First-principles data

formula	space group	case	functional	remark	result	experimental value
GeBi2Se4	-	sheet	GW (G₀W₀@r2SCAN)	-	calculated energy gap 0.61 eV	-
YSeF	C2/m	-	rev-vdW-DF2	-	bulk elastic modulus 64 GPa	-
Y9In3O2	P-3m1	+5.4% [11-20]/[1-100] shear strain	PBEsol	-	calculated energy gap 0.00 eV	-
chalcopyrite AgGaS2	-	-	PBEsol+D3(BJ)	doubtful: it includes the strain energy of another functional's geometry	formation energy per atom -0.55 eV per atom	formation enthalpy -302.8 kJ/mol (298 K, EMF)
Ag3Hg2In3Se8	P-4	-	PBE0	-	calculated smallest direct gap 1.153 eV	-
W3S2Se2Te2	P3m1	(0001) in-plane biaxial strain of -2%	MACE-MPA-0+D3(BJ) (machine-learned potential)	-	volume 20.7 Å3/atom	-
Ba2GdSbO6 double perovskite	-	-	LDA	-	maximum atom-resolved spin moment 6.862 μB	-
Pb4SnSe2Te3	Imm2	-	r2SCAN	-	formation energy per atom -0.51 eV per atom	-
K2Te5	C2/m	-	HSE06	-	calculated smallest direct gap 1.108 eV	-
Cr6RuPd	Pm-3	-	PBEsol	-	formation energy per atom 0.15 eV per atom	-
Ca2Co2N3	C2/m	-	MVS	-	electronic density of states near the Fermi level (within about 0.2 eV) 0.477 states/eV per atom; spin polarisation near the Fermi level 4.30 %; maximum atom-resolved spin moment 1.869 μB	-
Si2CAs4	Aea2	-	r2SCAN	-	volume 24.2 Å3/atom	-
NpAlGa	P6/mmm	+3.6% equibiaxial strain in (0001), other strain components zero	PBEsol	-	electronic density of states near the Fermi level (within about 0.4 eV) 1.583 states/eV per atom; spin polarisation near the Fermi level 46.22 %; maximum atom-resolved spin moment 3.407 μB; strain energy 29.16 meV/atom; average in-plane stress (tensile positive) 6.627 GPa	-
Ga2CuAgO4	P-6m2	-	WC	-	calculated smallest direct gap 1.088 eV	-
SrLuAgSSe2	Cmcm	-	SevenNet-0 (machine-learned potential)	-	formation energy per atom -1.53 eV per atom	-
V4N	Pm-3m	(110) in-plane biaxial strain of -0.5%	HSE06	-	calculated energy gap 0.00 eV	-
NaHS	P4/nmm	-	LDA	-	volume 16.8 Å3/atom	-
CdZrSi2O7	C2	-4.5% uniaxial strain along [100]	LDA	doubtful	hole conductivity effective mass (directional harmonic mean) 1.883 m_0	-
NbO	P-6m2	-	SCAN	-	volume 11.4 Å3/atom	NbO (Pm-3m): volume 12.44 Å³/atom (diffraction)
La2Co2O5	Pbam	-	MACE-MPA-0 (machine-learned potential)	doubtful: it relaxed to a cell whose proportions differ from the given one's by over 8%; without LO-TO splitting	highest optical phonon frequency at Γ 449 cm^-1	-
Ge2S3Te	-	2D slab	r2SCAN	-	vacuum work function 5.35 eV	-
IrYF6	R-3	-	PBEsol	doubtful	νH -0.124; hole conductivity effective mass (directional harmonic mean) 4.311 m_0	-
HfFeAl5	P4/mmm	(110) in-plane biaxial strain of -2.4%	r2SCAN	-	lattice constant a 4.070 angstrom; length of lattice vector c 6.490 angstrom; D_calc 5.707 g/cm^3; avg. NN distance rNN 2.513 angstrom; min. Al–1NN distance 2.392 angstrom; distance from Al to its farthest first-shell neighbor 2.938 angstrom	-
Sc2In4Te3S5	Pm	-	r2SCAN+D3(BJ)	-	min. Sc–1NN distance 2.501 angstrom; distance from Sc to its farthest first-shell neighbor 2.996 angstrom	-
CoPt2Zn	P4mm	-	LDA	-	formation energy per atom -0.17 eV per atom	-
TiAl3N4	Pm-3m	-	r2SCAN	-	589 nm reflectivity 0.879 %; refractive index at 589 nm 1.181; absorption index k at 589 nm 0.095; refractive index at 193 nm 2.402; absorption index k at 193 nm 1.482	-
MgGa2HfO6	R3	-	SevenNet-0 (machine-learned potential)	without LO-TO splitting	highest optical phonon frequency at Γ 658 cm^-1	-
Sc5SeS4	Immm	-	r2SCAN-L	-	electronic density of states near the Fermi level (within about 0.2 eV) 0.584 states/eV per atom	-
Ba2LuWO6	P4/mmm	+1% uniaxial strain parallel to [100]	r2SCAN	-	volume 14.7 Å3/atom	-
Cu5Co7	P3m1	-	LDA	doubtful: it includes the strain energy of another functional's geometry	formation energy per atom 0.08 eV per atom	-
WMoSSe3	Pm	-1.6% uniaxial strain parallel to [010]	rev-vdW-DF2	-	calculated smallest direct gap 1.128 eV	-
SrGa2	P6/mmm	+1.5% uniaxial strain parallel to [1-100]	r2SCAN	-	volume 25.9 Å3/atom	-